First-principles data

Hg2 Pb2 S1 Te3 (C2/m, no. 12)
functional: PBEsol
theoretical bandgap energy: 0.00 eV

HfIr8 (I4/mmm)
functional: MACE-MPA-0 (machine-learned potential)
C44: 199.5 GPa
Poisson's ratio from the Hill-averaged bulk and shear moduli: 0.286
longitudinal sound velocity vl (polycrystalline): 5.191 km s⁻¹
transverse sound velocity vt of the polycrystalline aggregate: 2.844 km s⁻¹
θD from elastic constants: 383.6 K

Pt5Au (Cmmm)
functional: LAK
power reflection coefficient at 589 nm: 73.55 %
refractive index at 589 nm: 1.925
Im(ñ) at 589 nm: 4.534
refractive index at 193 nm: 1.733
Im(ñ) at 193 nm: 1.469

C4H5N3O2 (P1, no. 1), uniaxial [010] strain of -2%
functional: SOGGA
theoretical lowest direct band-gap energy E_dir: 2.337 eV

Rh2 Sc1 Te2 Yb1 (P-4m2, no. 115), +0.5% (001) biaxial strain
functional: PET-OMat-S (machine-learned potential)
E(ε) − E(0): 0.628 meV per atom
average in-plane stress (σxx + σyy)/2 (tensile > 0): 0.902 GPa

Ge1 O6 Sn2 Zn3 (P4mm, no. 99), pressure: 3 GPa
functional: rev-vdW-DF2
electron effective mass: 0.71 m_e

Na2CdGeS4 (Pmn21)
functional: PBEsol
electron effective mass: 0.26 m_e

Cu7 Nb1 (Fm-3m, no. 225)
functional: PBEsol
remark: doubtful: a missing or small moment may come from starting with too little spin, or none
average DOS within approximately ±0.2 eV of the Fermi level: 1.012 states/eV per atom
highest spin magnetic moment among all atomic sites: 0.000 μB

Ag1 Ga1 Te2 (I-42d, no. 122), uniaxial [110] strain of +1%, laterally clamped
functional: PBEsol
remark: doubtful: the gap is so narrow that the bands may be inverted
harmonic average of the effective mass of holes over crystal directions: 0.072 m_e

Zn4InAlO7 (P63/mmc)
functional: MACE-MPA-0 (machine-learned potential)
volume per atom: 12.0 Å^3/atom

wurtz-kesterite Ag2ZnSiS4
functional: PBEsol+D3
electron effective mass: 0.20 m_e

N8 Si5 Zr1 (F-43m, no. 216)
functional: PBEsol
theoretical lowest direct band-gap energy E_dir: 3.420 eV

Al3 Ca2 Ga5 (P2, no. 3)
functional: HSE06
theoretical bandgap energy: 0.00 eV

As5 Bi1 Se6 Te3 (P3m1, no. 156), in the unit cell of BiSb5Se6Te3
functional: HSE06+D3
mean distance to the closest neighbouring atom: 2.776 Å
average As-site bond length (6 nearest neighbors): 2.846 Å

C2 Cr1 (P6/mmm, no. 191), in the unit cell of CrB2
functional: PBEsol
magnetic moment: 0.65 μB/atom

Fe1 Pd5 Sb1 (P4/mmm, no. 123), uniaxial [110] strain of -0.75%
functional: MACE-MPA-0 (machine-learned potential)
volume per atom: 16.7 Å^3/atom

Mg3Sc2O6 (R3m)
functional: PBEsol
B0: 140 GPa

Al5GaN5As (P1), +2.4% biaxial strain in the (001) plane
functional: r2SCAN
remark: doubtful
harmonic average of the effective mass of holes over crystal directions: 0.741 m_e

Cu1 Ge2 Mn1 Sr1 (I-4m2, no. 119), uniaxial [001] strain of +3%
functional: HSEsol
remark: doubtful
volume per atom: 19.5 Å^3/atom

1T-TiS2 (P-3m1)
functional: LDA
remark: doubtful: it includes the strain energy of another functional's geometry
total energy with respect to the C2/m structure: -185.2 meV per atom

Mo3 Nb1 Se7 Te1 (P3m1, no. 156), +2% (0001) biaxial strain
functional: HSE06+D3(BJ)
remark: doubtful: the average over energy may be far from the value at the Fermi level itself, and can even change the other way
average DOS within approximately ±0.4 eV of the Fermi level: 0.186 states/eV per atom

4H hexagonal Ag, uniaxial [11-20] strain of +1%
functional: GFN1-xTB (tight binding)
volume per atom: 18.9 Å^3/atom
experiment: unstrained Ag (P63/mmc): volume = 18.04 Å³/atom (diffraction)

W2VSnS8 (Imm2), -0.75% biaxial strain in the (010) plane
functional: rVV10
average DOS within approximately ±0.4 eV of the Fermi level: 0.266 states/eV per atom
spin polarization around the Fermi energy: 25.36 %
highest spin magnetic moment among all atomic sites: 1.038 μB
E(ε) − E(0): 1.472 meV per atom
average in-plane stress (σxx + σyy)/2 (tensile > 0): -1.599 GPa

Ba4AgAu2Bi (R3m), R3m order with 50% unlike pairs
functional: r²SCAN+SOC
average DOS within approximately ±0.4 eV of the Fermi level: 0.570 states/eV per atom

Cd1 Te1 (Pnma, no. 62)
functional: optB88-vdW
volume per atom: 34.2 Å^3/atom
experiment: Cd1 Te1 (F-43m): volume = 34.01 Å³/atom (diffraction)

In2Ga4Te5Se (Cm), -1.5% biaxial strain in the (010) plane
functional: r²SCAN+D3(BJ)
volume per atom: 30.5 Å^3/atom

TiIrCoCu (F-43m), on the lattice of TiIrCoAl
functional: r²SCAN+rVV10
magnetic moment: 0.22 μB/atom

Ca1 H2 (Fm-3m, no. 225), under biaxial strain of +1% in the (001) plane, other dimensions fixed
functional: LAK
E(ε) − E(0): 1.320 meV per atom
average in-plane stress (σxx + σyy)/2 (tensile > 0): 1.249 GPa

CdAl2GeO6 (P-3m1)
functional: rev-vdW-DF2
power reflection coefficient at 589 nm: 10.67 %
refractive index at 589 nm: 1.968
Im(ñ) at 589 nm: 0.050
refractive index at 193 nm: 2.183
Im(ñ) at 193 nm: 0.530

GeO2 (P21/c)
functional: PBEsol
average Ge-site bond length (4 nearest neighbors): 1.754 Å

Cr1 Na1 S2 (P-3m1, no. 164)
functional: LDA
magnetic moment: 0.75 μB/atom

B2 MoW (Pm-3m, no. 221)
functional: PBEsol
lattice parameter a: 3.141 Å
volumetric mass density: 14.99 g cm⁻³
mean distance to the closest neighbouring atom: 2.720 Å